DFT results

orthorhombic TiTaIrRu₅ [Pmm2] was studied in DFT-r2SCAN, where its calculated band gap Eg equals 0.00 eV. Within WC, monoclinic BaYLiTe₃ [P2₁/m] (remark: doubtful: it includes the strain energy of another functional's geometry) is found to have an enthalpy of formation of -1.53 eV per atom. Ag4Co [Ibam] (+0.75% uniaxial strain along [100]) was studied in DFT-HSE06, where its calculated band gap Eg equals 0.00 eV. rhombohedral Ru₂RhNi₂Pt₅ [R3̄m] was studied in SevenNet-l3i5 (machine-learned potential) (remark: without LO-TO splitting), where its top zone-centre optical mode equals 217 1/cm. Within PET-OMat-S (machine-learned potential), triclinic MnWCr₁₀ [P1̄] is found to have a mean atomic volume of 12.0 Å^3/atom. Within DFT-PBEsol, trigonal Mg₃Zn₃Se₄Te₂ [P3m1] is found to have an enthalpy of formation of -0.83 eV per atom. Within DFT-r2SCAN, orthorhombic titanium(II) selenide [Pnma] (biaxially strained by -3.6% in the (001) plane) is found to have a mean atomic volume of 16.8 Å^3/atom. In the lab, unstrained TiSe (Pnma) shows a volume of 17.56 Å³/atom (diffraction). ZnAl4As4S [R3m] was studied in PET-OMAD-S (machine-learned potential), where its second-order elastic constant C44 equals 31.13 GPa, its VRH Poisson's ratio equals 0.278, its longitudinal wave speed cL in a polycrystal equals 5.512 km/s, its vt (polycrystal) equals 3.057 km/s and its θD from elastic constants equals 360.6 K. Within DFT-HSE06, Ca2Pd4AgSb3 [P-4m2] (remark: doubtful) is found to have a DOS within ~0.2 eV of EF of 0.332 states/eV per atom. trigonal Nb₂Ti₃V₄ [P3̄m1] (+2% biaxial strain parallel to (0001), zero out-of-plane strain) was studied in PET-OMat-S (machine-learned potential), where its strain energy equals 11.57 meV per atom and its average in-plane stress (tensile positive) equals 5.693 GPa. trigonal InSiTe₃ [P3̄1m] (shear strain of +4.5% between the [112̄0] and [11̄00] directions) was studied in DFT (LDA), where its 50th-percentile optical transition energy equals 2.831 eV. Within DFT-PBEsol, tetragonal HgPb₄S₃Se₂ [I4/mmm] is found to have a second-order elastic constant C44 of 11.16 GPa, a VRH Poisson's ratio of 0.290, a longitudinal wave speed cL in a polycrystal of 3.118 km/s, a vt (polycrystal) of 1.695 km/s and a θD from elastic constants of 189.9 K. tetragonal CoNi₄ [I4/mmm] was studied in HSE12s, where its DOS within ~0.2 eV of EF equals 0.328 states/eV per atom, its spin polarization near the Fermi level equals -48.64 % and its maximum spin magnetic moment on a single atom equals 2.258 Bohr magnetons. Within MS2, cubic RhSn [Pm3̄m] is found to have a DOS within ~0.2 eV of EF of 0.758 states/eV per atom, a ⟨vF⟩ of 4.796 10⁵ m/s and a relative energy vs. the P213 polymorph of 144.6 meV per atom. monoclinic Sr₂AgCd [P2₁/m] was studied in DFT-PBEsol, where its enthalpy of formation equals -0.28 eV per atom. rhombohedral Ag₄BaAs₂ [R3̄m] was studied in DFT-r2SCAN, where its enthalpy of formation equals -0.41 eV per atom. Within DFT-PBEsol, tetragonal Ag₂CuTiSe₄ [I4̄] is found to have a calculated band gap Eg of 0.00 eV. orthorhombic Cr₃Ir₁₃ [Amm2] was studied in DFT-r2SCAN, where its DOS within ~0.4 eV of EF equals 0.850 states/eV per atom, its spin polarization near the Fermi level equals 12.71 %, its VRH shear modulus G equals 211.3 GPa, its aggregate Young's modulus Y (VRH) equals 518.3 GPa, its VRH Poisson's ratio equals 0.226 and its longitudinal wave speed cL in a polycrystal equals 5.501 km/s. tetragonal Sc₂CS [P4̄m2] was studied in AM05, where its calculated band gap Eg equals 0.00 eV. Within DFT-PBEsol, cubic ordered Rb₀.₂₅Li₀.₇₅TaO₃ [Im3̄] is found to have a VRH shear modulus G of 113.3 GPa, an aggregate Young's modulus Y (VRH) of 264.9 GPa, a second-order elastic constant C11 of 352.9 GPa, a second-order elastic constant C12 of 23.32 GPa and a second-order elastic constant C44 of 87.85 GPa. cubic LiScRhSb [F4̄3m] was studied in HLE16, where its me* equals 0.51 m0. Within DFT-HSE06, Ba4Zr3O10 [I4/mmm] is found to have a lattice parameter a of 4.193 Å, a unit-cell edge length c of 30.16 Å, a theoretical density of 6.156 g/cc and a mean NN distance of 2.256 Å. hexagonal Ba₂PtCoSb₂ [P6̄m2] was studied in DFT-r2SCAN (remark: doubtful), where its mean atomic volume equals 30.0 Å^3/atom. orthorhombic xenon [Fmmm] was studied in HSE06+D3, where its ΔE vs. FCC equals 12.80 meV per atom.